Computed values

C3 Si2 Sn1 (space group No. 156); MS2; calculated maximum bandgap in the neighbourhood of the Fermi energy: 0.856 eV; calculated energy gap between occupied and unoccupied states: 0.856 eV
hexagonal La2O3, N atom occupying an O lattice site (N(O)) (6-fold site), +1.5% (0001) epitaxial strain, dopant fraction 1/18; DFT-PBE; calculated maximum bandgap in the neighbourhood of the Fermi energy: 2.418 eV; calculated energy gap between occupied and unoccupied states: 0.292 eV [experimental value: undoped La2O3 (P-3m1): band gap = 6.0 eV (approximate)]
hexagonal GaS, neutral S antisite on the Ga site (S(Ga)), 32 atoms per supercell; PBE+D3(BJ); calculated maximum bandgap in the neighbourhood of the Fermi energy: 1.000 eV; calculated energy gap between occupied and unoccupied states: 0.243 eV [experimental value: undoped GaS (P63/mmc): band gap = 2.5 eV]
Cs2 Se3 Si1 (space group No. 12); HSEsol; calculated maximum bandgap in the neighbourhood of the Fermi energy: 3.058 eV; calculated energy gap between occupied and unoccupied states: 3.058 eV
Mg7 O8 Zn1 (space group No. 10); rSCAN; calculated maximum bandgap in the neighbourhood of the Fermi energy: 4.699 eV; calculated energy gap between occupied and unoccupied states: 4.699 eV
Ge1 Si3 (space group No. 160), +1.5% biaxial strain in the (0001) plane ({111} of the parent cubic lattice); HSE06@PBE; calculated maximum bandgap in the neighbourhood of the Fermi energy: 1.077 eV; calculated energy gap between occupied and unoccupied states: 1.077 eV
γ-Mg2SiO4, neutral vacancy on the Si sublattice (V(Si)), 28 atoms per supercell; PW91; calculated maximum bandgap in the neighbourhood of the Fermi energy: 2.834 eV; calculated energy gap between occupied and unoccupied states: 2.834 eV [experimental value: undoped Mg2SiO4 (forsterite, Pnma): band gap = 7.8 eV]
Pt1 S4 Sn1 (space group No. 156), N atom occupying a S lattice site (N(S)) (site 2 of 4), x_N = 25%; HSEsol (remark: doubtful); calculated maximum bandgap in the neighbourhood of the Fermi energy: 0.252 eV; net spin magnetic moment per cell: 0.920 Bohr magnetons; highest spin moment of any atom: 0.310 Bohr magnetons
rhombohedral SbI3 (space group No. 148), As atom occupying a Sb lattice site (As(Sb)), 1 of 8 replaced; mBJ; calculated maximum bandgap in the neighbourhood of the Fermi energy: 2.308 eV; calculated energy gap between occupied and unoccupied states: 2.308 eV [experimental value: undoped SbI3 (R-3): band gap = 2.3 eV]
Ge3 N8 Si3 (space group No. 6); HSE06@PBE; calculated maximum bandgap in the neighbourhood of the Fermi energy: 4.885 eV; calculated energy gap between occupied and unoccupied states: 4.885 eV
Ge1 O4 Si1 (space group No. 65), neutral vacancy on the O sublattice (V(O)) (next to 2 Ge and 1 Si), -1.5% biaxial strain in the (001) plane ({001} in the parent tetragonal cell), 24-atom supercell; PBE0@PBE; calculated maximum bandgap in the neighbourhood of the Fermi energy: 3.955 eV; calculated energy gap between occupied and unoccupied states: 3.955 eV
ferroelectric LiTaO3 (space group No. 161), Nb atom occupying a Ta lattice site (Nb(Ta)), 1 of 8 replaced; PBE0@PBE; calculated maximum bandgap in the neighbourhood of the Fermi energy: 6.278 eV; calculated energy gap between occupied and unoccupied states: 6.278 eV [experimental value: undoped LiTaO3 (near-stoichiometric ferroelectric LiTaO3, R3c): optical gap = 4.7 eV (UV-visible-NIR absorption)]
La4 O4 Se3 (space group No. 38), P atom occupying a Se lattice site (P(Se)) (13-fold site), 1 of 9 replaced; DFT-PBEsol; calculated maximum bandgap in the neighbourhood of the Fermi energy: 0.240 eV; calculated energy gap between occupied and unoccupied states: 0.000 eV [experimental value: undoped La4 O4 Se3 (Amm2): band gap = 1.9 eV (powder, diffuse reflectance)]
Al1 In1 O3 (space group No. 155); HSE06@PBE; calculated maximum bandgap in the neighbourhood of the Fermi energy: 4.183 eV; calculated energy gap between occupied and unoccupied states: 4.183 eV
rock-salt CsCl (space group No. 225), neutral vacancy on the Cl sublattice (V(Cl)), 32 atoms per supercell; DFT-PBEsol; calculated maximum bandgap in the neighbourhood of the Fermi energy: 4.112 eV; calculated energy gap between occupied and unoccupied states: 0.129 eV [experimental value: undoped CsCl (Pm-3m): band gap = 8.3 eV]
ZrNCl, sheet; HSE06@PBE; calculated maximum bandgap in the neighbourhood of the Fermi energy: 3.185 eV; calculated energy gap between occupied and unoccupied states: 3.185 eV
HgAl2S4 (space group I41/amd); DFT-HSE06; calculated maximum bandgap in the neighbourhood of the Fermi energy: 2.305 eV; calculated energy gap between occupied and unoccupied states: 2.305 eV
InAlP2 (space group P1), Pb substituting for Al (site 4 of 4), 1 in 8; DFT-PBE; calculated maximum bandgap in the neighbourhood of the Fermi energy: 0.587 eV; calculated energy gap between occupied and unoccupied states: 0.000 eV [experimental value: Al0.5In0.5P (alloy, F-43m): smallest direct gap = 2.69 eV (film, 5 K)]
Al1 Ga1 O3 (space group No. 161); DFT (LDA); calculated maximum bandgap in the neighbourhood of the Fermi energy: 4.169 eV; calculated energy gap between occupied and unoccupied states: 4.169 eV [experimental value: Al1 Ga1 O3 (alloy, R-3c): band gap = 6.45 eV (film, XPS energy-loss onset)]
As1 Ga6 P3 Sb2 (space group No. 6), neutral As antisite on the P site (As(P)) (site 2 of 3), 24 atoms per supercell; r2SCAN+D4; calculated maximum bandgap in the neighbourhood of the Fermi energy: 0.349 eV; calculated energy gap between occupied and unoccupied states: 0.349 eV
S1 Zn1 (space group No. 136), neutral H in an interstitial position (H(i)), 32 atoms per supercell; LAK; calculated maximum bandgap in the neighbourhood of the Fermi energy: 1.382 eV; calculated energy gap between occupied and unoccupied states: 1.125 eV [experimental value: S1 Zn1 (phase not stated): band gap = 3.8 eV (n-type)]
Si2N2O (space group Cmc21), neutral Si interstitial, 40-atom cell; DFT-PBEsol; calculated maximum bandgap in the neighbourhood of the Fermi energy: 2.275 eV; calculated energy gap between occupied and unoccupied states: 2.275 eV
β′-MoO3 (space group P21/c), neutral Mo vacancy (site 1 of 2), 32-atom cell; DFT-HSE06; calculated maximum bandgap in the neighbourhood of the Fermi energy: 1.913 eV; calculated energy gap between occupied and unoccupied states: 1.913 eV [experimental value: undoped MoO3 (Pnma): band gap = 2.8 eV (powder, diffuse reflectance)]
Mg1 S4 Zn3 (space group No. 6), As atom occupying a S lattice site (As(S)) (site 1 of 4), 1 of 16 replaced; DFT-PBEsol; calculated maximum bandgap in the neighbourhood of the Fermi energy: 1.772 eV; calculated energy gap between occupied and unoccupied states: 0.133 eV [experimental value: Zn0.75Mg0.25S (alloy, P63mc): band gap = 3.95 eV (film, 300 K, optical transmission)]